According to GGA-PBEsol, GeBiSbSe4 (space group I-4m2) (remark: without LO-TO splitting) has a highest optical phonon frequency at Γ of 142 1/cm.
According to PET-MAD-S 1.6+D3(BJ) (machine-learned potential), HfSSe (space group C2/m) (remark: without LO-TO splitting) has a highest optical phonon frequency at Γ of 308 1/cm.
At the r²SCAN level, Zn2La (space group P6/mmm) (remark: without LO-TO splitting) shows a highest optical phonon frequency at Γ of 166 1/cm.
According to GGA-PBEsol, antifluorite Rb2S (space group Fm-3m) (-1% biaxial strain in the (001) plane) (remark: without LO-TO splitting) has a highest optical phonon frequency at Γ of 165 1/cm.
According to MACE-MPA-0 (machine-learned potential), TiYTa2O8 (space group C2) (remark: without LO-TO splitting) has a highest optical phonon frequency at Γ of 726 1/cm.
According to SevenNet-l3i5 (machine-learned potential), TlCoMnNb (space group F-43m) (remark: not the ground state; without LO-TO splitting) has a highest optical phonon frequency at Γ of 188 1/cm.
Experimentally, unstrained C (diamond, Fd-3m) has a highest zone-centre phonon of 1332 cm⁻¹ (single crystal, T2g, Raman). According to GFN1-xTB (tight binding), C (space group Fd-3m) (+2% biaxial strain in the (110) plane) (remark: without LO-TO splitting) has a highest optical phonon frequency at Γ of 1300 1/cm.
According to MACE-MPA-0 (machine-learned potential), GaIn3N3Sb (space group Pmm2) (remark: without LO-TO splitting) has a highest optical phonon frequency at Γ of 518 1/cm.
According to GGA-PBEsol, Zn2CdMg3Se6 (space group P3m1) (remark: without LO-TO splitting) has a highest optical phonon frequency at Γ of 324 1/cm.
In the lab, InN (F-43m) shows a highest zone-centre phonon of 457 cm⁻¹ (film, Raman scattering). According to GGA-PBE, InN (space group F-43m) (-1.5% biaxial strain in the (001) plane) (remark: without LO-TO splitting) has a highest optical phonon frequency at Γ of 448 1/cm.
According to PET-OMat-S (machine-learned potential), L10 iron platinum (space group P4/mmm) ((001) biaxial strain, ε = +1%) (remark: without LO-TO splitting) has a highest optical phonon frequency at Γ of 241 1/cm.
According to MACE-MPA-0 (machine-learned potential), WCoSi2 (space group P4/mmm) (remark: without LO-TO splitting) has a highest optical phonon frequency at Γ of 313 1/cm.